DFT results

Compound & Symmetry & Case & lab value & Functional & Remark & Result \\
\hline
AgCuAl4 & P4/mmm & - & - & MACE-MPA-0 (machine-learned potential) & - & volume 18.4 Å³ per atom \\
MnFePdCo & P4mm & - & - & WC & - & density of states within about 0.2 eV of the Fermi level 0.766 states/eV per atom; mean Fermi velocity 2.912 10⁵ m/s; spin polarisation near the Fermi level -51.71 %; largest spin moment on one atom 3.425 μB \\
elpasolite dipotassium sodium hexafluoroaluminate & - & - & - & r2SCAN & - & electron effective mass 0.53 electron masses \\
CuAl3 & Pm-3m & - & - & PBE & - & elastic Debye temperature 416.6 K \\
Ti4Si3Ge & P2/m & - & - & LDA & - & volume 14.2 Å³ per atom \\
ordered Hf$_{0.5}$Zr$_{0.5}$C & Fd$\bar{3}$m & - & - & PBEsol & - & formation energy -0.97 eV per atom \\
TaCo$_{2}$ & Fd$\bar{3}$m & +0.5% equibiaxial strain in (111) & - & LDA & - & density of states within about 0.2 eV of the Fermi level 1.466 states/eV per atom; spin polarisation near the Fermi level -11.01 %; largest spin moment on one atom 0.250 μB \\
HfTi$_{5}$C$_{3}$N$_{3}$ & Pm & +1.5% [001]/[010] shear strain & - & PBE & - & density of states within about 0.4 eV of the Fermi level 0.320 states/eV per atom; energy relative to the unstrained cell 1.395 meV/atom; shear stress 2.882 GPa \\
TaNbCN & P3m1 & - & - & PET-MAD-S 1.6 (machine-learned potential) & - & bulk modulus 222 GPa \\
SeSnO4 & Cmmm & - & - & PBE & - & electron effective mass 0.44 electron masses \\
thallium bismuth sulfide & R$\bar{3}$m & uniaxial strain ε = -1.2% along [11$\bar{2}$0] & unstrained TlBiS2 (R-3m): band gap = 0.4 eV & PBE & - & theoretical band gap 0.29 eV \\
BaGeF6 & R-3m & +1.6% biaxial strain in the (0001) plane & - & TPSS & - & energy relative to the unstrained cell -1.306 meV/atom; mean in-plane stress, positive in tension 1.473 GPa \\
TiReTe$_{4}$ & P$\bar{6}$m2 & - & - & rev-vdW-DF2 & doubtful & largest spin moment on one atom 0.130 μB \\
zinc-blende ZnS & - & +1% equibiaxial strain in (111) & unstrained ZnS (F-43m): highest zone-centre phonon = 278 cm⁻¹ (at 16 K, by Raman scattering) & PBE & without LO-TO splitting & highest zone-center phonon 258 cm⁻¹ \\
Co$_{3}$RuSiGe & Pm & - & - & revPBE & doubtful: it includes the strain energy of another functional's geometry & formation energy -0.18 eV per atom \\
SrGaGeH & P3m1 & -1% equibiaxial strain in (10$\bar{1}$0) & - & HSE06@PBE & - & theoretical band gap 0.96 eV \\
HfPtS$_{4}$ & P2/m & +1.5% equibiaxial strain in (100) & - & optB88-vdW & without LO-TO splitting & highest zone-center phonon 335 cm⁻¹ \\
NiFe & C2/m & +1.5% equibiaxial strain in (100) & unstrained Fe0.5Ni0.5 (alloy, Fm-3m): saturation moment per atom = 1.56 μB (single crystal, 300 K, disordered, volume magnetization) & r2SCAN & - & magnetic moment 1.79 μB per atom \\
Zr$_{3}$Ti$_{3}$In$_{2}$C$_{2}$ & Pmmm & - & - & PBE & - & formation energy -0.57 eV per atom \\
zinc silicon nitride & R3m & - & - & PET-OMAD-S (machine-learned potential) & without LO-TO splitting & highest zone-center phonon 1008 cm⁻¹ \\
thallium monotelluride & I4/mcm & -1% equibiaxial strain in (100) & unstrained TlTe (I4/mcm): volume = 32.37 Å³/atom (diffraction) & PBE & - & volume 33.9 Å³ per atom \\
MgCu2O3 & P4mm & at 3 GPa & - & rev-vdW-DF2 & doubtful & density of states within about 0.4 eV of the Fermi level 0.318 states/eV per atom \\
Ga$_{6}$AlSb$_{3}$As$_{4}$ & R3m & - & - & PET-OMat-S (machine-learned potential) & - & elastic constant C44 29.08 GPa; Poisson's ratio (Hill average) 0.243; Vickers hardness (empirical estimate) 4.869 GPa; longitudinal speed of sound in a polycrystal 4.361 km/s; transverse speed of sound in a polycrystal 2.541 km/s; elastic Debye temperature 281.9 K \\
CdHgSTe & R3m & - & - & Stillinger-Weber (force field) & - & lowest optical phonon at the zone centre (negative if imaginary) 55.77 cm⁻¹ \\
In2Li2RbCs3Cl12 & R3m, rhombohedral & - & - & rev-vdW-DF2 & doubtful: it includes the strain energy of another functional's geometry & formation energy -1.84 eV per atom \\
LaGdV2O6 & P4/mmm & at 4 GPa & - & PBE & not the ground state & lattice constant a 3.836 Å; lattice constant c 7.669 Å; density 7.269 g/cm³; mean distance to the nearest neighbour 2.070 Å; shortest distance from O to its first shell of neighbours 1.892 Å; longest distance from O to its first shell of neighbours 1.943 Å \\
WSSe & - & freestanding sheet, +3% in-plane biaxial strain & - & PBE0@PBE & doubtful & electron affinity 3.18 eV \\
ZrTiGe$_{2}$Si$_{2}$ & C2 & - & - & PBEsol & - & density of states within about 0.2 eV of the Fermi level 0.351 states/eV per atom \\
BaCo$_{2}$SbAsO$_{8}$ & R3 & - & - & revPBE & - & volume 14.8 Å³ per atom \\
Al3AsSb2 & Cm & - & - & SCAN & doubtful: it includes the strain energy of another functional's geometry & energy relative to the Imm2 order 9.199 meV/atom \\
ScInO$_{3}$ & R3c & - & - & LDA & - & bulk modulus 189 GPa \\
Ba$_{2}$PbSnO$_{6}$ & P4/mmm & - & - & PBE & - & volume 15.6 Å³ per atom \\